Calculated properties

With HSE06@PBE, we obtain for Al3PAs2 (I-4m2) (-2.25% uniaxial strain along [100], other dimensions held) a calculated energy gap of 1.97 eV.

With HSE06@PBE, we obtain for BeZnO2 (C2/m) a calculated energy gap of 4.04 eV.

Calculations on Sn2ZrHfS8 (#6) (biaxial ε∥ = +1%, (001) plane) with HSE06+D3(BJ)-ATM yield a calculated energy gap of 1.69 eV.

Calculations on a two-dimensional crystal of AsSbSe2Te with HSE06 yield a calculated energy gap of 1.19 eV.

Calculations on GeSi2N4 (#6) ((001)-plane biaxial strain: +1.6%, cell clamped out of plane) with PBE0@PBE yield a calculated energy gap of 5.38 eV.

With LAK, we obtain for PbTi2GeO6 (P4mm) a calculated energy gap of 1.77 eV.

Calculations on InBPSb (Pmm2) with HSE06 yield a calculated energy gap of 0.00 eV.

Calculations on TaBiSr2O6 (#123) with r²SCAN yield a calculated energy gap of 0.00 eV.

Calculations on GeSiO4 (#150) (at p = 9 GPa) with SCAN yield a calculated energy gap of 4.82 eV.

Calculations on In2GeSiO7 (#8) (biaxial ε∥ = -1.5%, (100) plane) with HSE06@PBE yield a calculated energy gap of 4.04 eV.

With rev-vdW-DF2, we obtain for a two-dimensional crystal of WAsBr (+1% equibiaxial in-plane strain) a calculated energy gap of 0.00 eV.

Calculations on wurtzite InN (P63mc) (+3% biaxial strain in the (0001) plane, other dimensions held) with PBE0 (remark: doubtful: the step to a band edge, which was taken from another method's bands, may not hold here) yield a calculated energy gap of 1.10 eV. Measurements on unstrained InN (P63mc) find a band gap of 0.7 eV (approximate).

With HSE06@PBE, we obtain for CaBaF2Cl2 (#166) (at p = 1 GPa) a calculated energy gap of 5.34 eV.

With LDA, we obtain for SnZnO2 (P4mm) a calculated energy gap of 1.47 eV.

With LDA, we obtain for TiSrO3 (#194) a calculated energy gap of 1.74 eV. In the lab, TiSrO3 (cubic perovskite, Pm-3m) shows a band gap of 3.2 eV.

With HSE06@PBE, we obtain for ZnPbSSe (#186) a calculated energy gap of 1.17 eV.

With PBEsol, we obtain for Al3RhNi (#156) a calculated energy gap of 0.00 eV.

Calculations on HfPtS2Se2 (P3m1) with LDA yield a calculated energy gap of 0.19 eV.

With r²SCAN, we obtain for RhHfGe (#189) (biaxial ε∥ = +3%, (10-10) plane) a calculated energy gap of 0.00 eV.

With GW (G₀W₀@PBE), we obtain for GaN (+0.5% [11-20] uniaxial strain) a calculated energy gap of 3.01 eV. Experiment gives unstrained GaN (wurtzite, P63mc) a band gap of 3.4 eV (optical).

With HSE06@PBE, we obtain for Li6TeO6 (#148) (biaxial ε∥ = +2.4%, (0001) plane) a calculated energy gap of 4.77 eV.

With PBE, we obtain for TiSnBa2O6 (#123) (biaxial ε∥ = +1%, (110) plane) a calculated energy gap of 1.79 eV.

With PBE, we obtain for Ag3TlSe2 (#12) ((001)-plane biaxial strain: -2.4%, cell clamped out of plane) a calculated energy gap of 0.32 eV.

Calculations on HfF2I2 (#65) (uniaxial [100] strain of +1.6%, laterally clamped) with LDA yield a calculated energy gap of 1.14 eV.